| Compound | Symmetry | System | experimental value | Method | Result |
|---|---|---|---|---|---|
| AlBNP | P-6m2 | -4.5% uniaxial strain along [11-20] | - | PBE+D3(BJ) | cell length a 3.162 Å; c-axis length 6.483 Å; calculated density 2.530 g/cm^3; mean nearest-neighbour (NN) spacing 1.790 Å; distance from phosphorus to the closest atom in its first coordination shell 1.787 Å; distance from phosphorus to the furthest atom in its first coordination sphere 1.819 Å |
| TbMnO3 | Pnma | - | a = 5.302, b = 5.856, c = 7.401 Å (orthorhombic distorted perovskite, single crystal, 300 K, Pbnm setting, diffraction, on the paper's own axes) | PBE+U | cell length a 5.896 Å; lattice parameter b 7.491 Å; c-axis length 5.342 Å |
| GeSiCSn | P3m1 | at 3 GPa | - | rev-vdW-DF2 | cell length a 3.313 Å; c-axis length 14.92 Å; calculated density 5.420 g/cm^3; mean nearest-neighbour (NN) spacing 2.161 Å; distance from carbon to the closest atom in its first coordination shell 1.888 Å; distance from carbon to the furthest atom in its first coordination sphere 2.090 Å |
| HfTa2C3 | C2/m | - | - | DFT-PBE | cell length a 5.540 Å; lattice parameter b 9.599 Å; c-axis length 5.551 Å; calculated density 13.75 g/cm^3; mean nearest-neighbour (NN) spacing 2.252 Å; cell angle beta (conventional cell) 109.4 degrees |